formula  space group  method  mean atomic volume [Å^3/atom]  experiment
Zr₆FeSb₂  P6̄2m  r2SCAN  21.5  -
ZrMoO₄  I4₁/amd  r²SCAN+U  10.5  -
PrNiHg  Cmcm  r2SCAN  22.1  -
alpha-CdSO4  Pmn21  r2SCAN  12.2  volume 12.12 Å³/atom (diffraction)
Cu2BeSnSe4  I-4  r2SCAN  21.6  -
TiPt₃Cu₂  Cmmm  r2SCAN  14.0  -
Ti₄Zn₂O  Fd3̄m  r2SCAN  13.7  -
GdVO3  Pnma  r²SCAN+U  11.5  -
Fe₆CoAl  P4/mmm  r2SCAN  11.8  -
PaCF  R-3m  r2SCAN  14.7  -
Cu₂MgO₂  I4₁/amd  r2SCAN  11.5  -
zinc(II) sulfate (ZnSO₄)  F4̄3m  r2SCAN  19.7  ZnSO4 (Pnma): volume 11.48 Å³/atom (diffraction)